Simulation summary

DFT (PBE) predicts that Cs2MnFeS4 (Imm2) (-1% biaxial strain in the (001) plane) (remark: not the ground state) has a cell parameter a of 7.131 Å, a lattice constant b of 12.03 Å, a unit-cell edge length c of 5.459 Å, a mass density of 3.580 g/cm3, an average nearest-neighbor distance ⟨dNN⟩ of 2.502 Å and a shortest Fe nearest-neighbour distance of 2.211 Å.

DFT (r2SCAN) gives Ti2WMoC4 (C2/m) (+2% biaxial strain in the (001) plane) a cell parameter a of 10.44 Å, a lattice constant b of 3.120 Å, a unit-cell edge length c of 5.252 Å, a mass density of 8.350 g/cm3, an average nearest-neighbor distance ⟨dNN⟩ of 2.161 Å and a shortest Ti nearest-neighbour distance of 2.153 Å.

Experiment gives Gd2O7Sn2 (Fd-3m) a = 10.45 Å (pyrochlore, powder, quoted from literature). DFT (PBE) gives pyrochlore Gd₂O₇Sn₂ a cell parameter a of 10.58 Å, a mass density of 7.442 g/cm3, an average nearest-neighbor distance ⟨dNN⟩ of 2.142 Å, a shortest Sn nearest-neighbour distance of 2.086 Å and a d_max from Sn to its first coordination shell of 2.086 Å.

When Fe4N (P-43m) is measured, a = 3.795 Å (cubic). When Fe4N (E2_1 cubic, Pm-3m) is measured, the density is 7212 kg/m³. DFT-LDA predicts that Fe₄N (P4̄3m) has a cell parameter a of 3.631 Å, a mass density of 8.232 g/cm3 and an average nearest-neighbor distance ⟨dNN⟩ of 1.750 Å.

DFT (PBEsol) predicts that HfTi3O8 (Immm) has a cell parameter a of 6.023 Å, a lattice constant b of 6.551 Å, a unit-cell edge length c of 6.598 Å, a mass density of 5.742 g/cm3, an average nearest-neighbor distance ⟨dNN⟩ of 1.957 Å and a shortest O nearest-neighbour distance of 1.935 Å.

DFT (r2SCAN) gives HfN₇Ti₆ (C2/m) (-0.8% uniaxial strain along [001]) a cell parameter a of 13.26 Å, a lattice constant b of 3.035 Å, a unit-cell edge length c of 7.369 Å, a mass density of 6.808 g/cm3, an average nearest-neighbor distance ⟨dNN⟩ of 2.107 Å and a shortest N nearest-neighbour distance of 2.070 Å.

DFT (r2SCAN) predicts that BaO₆Pt₂Sr (P6̄m2) (at 7.5 GPa) has a cell parameter a of 5.418 Å, a unit-cell edge length c of 5.407 Å, a mass density of 8.591 g/cm3, an average nearest-neighbor distance ⟨dNN⟩ of 2.161 Å, a shortest Sr nearest-neighbour distance of 2.710 Å and a d_max from Sr to its first coordination shell of 2.710 Å.

In experiments on Ga2Pt (Fm-3m), a = 5.923 Å (cubic). DFT (PBEsol) predicts that CaF2-type Ga₂Pt has a cell parameter a of 5.932 Å, a mass density of 10.64 g/cm3 and an average nearest-neighbor distance ⟨dNN⟩ of 2.569 Å.

DFT (PBE) gives Ge₃O₈Si (C2) a cell parameter a of 7.205 Å, a lattice constant b of 7.196 Å, a unit-cell edge length c of 7.203 Å, a mass density of 3.325 g/cm3, an average nearest-neighbor distance ⟨dNN⟩ of 1.709 Å and a conventional unit cell angle β of 90.10 deg.

DFT (PBE) gives Y2Co3P4 (Ibam) a cell parameter a of 9.315 Å, a lattice constant b of 10.88 Å and a unit-cell edge length c of 5.372 Å.

DFT (PBEsol) predicts that C₂SiZr (R3m) (+3.6% biaxial strain in the (0001) plane) has a cell parameter a of 3.402 Å, a unit-cell edge length c of 16.53 Å, a mass density of 4.309 g/cm3, an average nearest-neighbor distance ⟨dNN⟩ of 1.989 Å, a shortest C nearest-neighbour distance of 1.888 Å and a d_max from C to its first coordination shell of 2.137 Å.

DFT (r2SCAN) gives a 2D sheet of OS₂Sb₂ (+4.8% uniaxial strain in its plane, at right angles to a shortest lattice vector) a cell parameter a of 4.035 Å, a lattice constant b of 10.71 Å, an average nearest-neighbor distance ⟨dNN⟩ of 2.276 Å, a z_max − z_min of the atomic positions of 2.915 Å, a shortest S nearest-neighbour distance of 2.414 Å and a d_max from S to its first coordination shell of 2.737 Å.